Calculated properties

Within PET-OMat-S (machine-learned potential), MoVN$_{2}$ (space group Amm2) (remark: without LO-TO splitting) is found to have a highest phonon wavenumber at q = 0 (without LO–TO splitting) of 653 1/cm.
Within PBEsol, cesium bisulfide (space group R3m) is found to have an average volume per atom of 30 Å³ per atom.
When AgInSe2 (I-42d) is measured, the transverse speed of sound is 1.51 km/s (by ultrasonic resonance interference, on a polycrystal). When AgInSe2 (tetragonal chalcopyrite, I-42d) is measured, the longitudinal speed of sound is 3.296 km/s (ceramic, ultrasonic resonance interference). AISe (space group Pmn2$_{1}$) was studied in PET-OMat-S (machine-learned potential), where its Hill-averaged shear modulus G$_{H}$ equals 12.20 GPa, its VRH-averaged elastic modulus E equals 33.29 GPa, its Γ-point frequency of the computational cell's topmost phonon branch equals 221.6 1/cm, its Poisson's ratio (Voigt–Reuss–Hill average) equals 0.364, its longitudinal sound speed in the polycrystalline material equals 3.255 km s⁻¹ and its transverse sound velocity v$_{t}$ of the polycrystalline aggregate equals 1.505 km s⁻¹.
Li2CdSnTe4 (space group I-4) was studied in PBEsol (remark: doubtful), where its static dielectric constant ε$_{0}$ equals 10.
Within MS2, Al$_{3}$Fe$_{2}$Ca (space group P4/mmm) (shear strain of +3.38% between the [110] and [001] directions) is found to have a net spin moment of 0.7 μ_B/atom.
AlYLi$_{2}$SeS$_{3}$ (space group Pm) was studied in r²SCAN (remark: without LO-TO splitting), where its highest phonon wavenumber at q = 0 (without LO–TO splitting) equals 376 1/cm.
Ag$_{3}$Pt (space group Pm-3m) (external pressure of 2 GPa) was studied in PBEsol, where its lowest zone-center optical phonon frequency (negative if imaginary) equals 121.4 1/cm.
AuPd$_{2}$Zr (space group I4/mmm) was studied in HISS, where its mean density of states in a window of roughly ±0.2 eV centred on E$_{F}$ equals 0.270 states/eV per atom and its ⟨v$_{F}$⟩ equals 7.186 10⁵ m/s.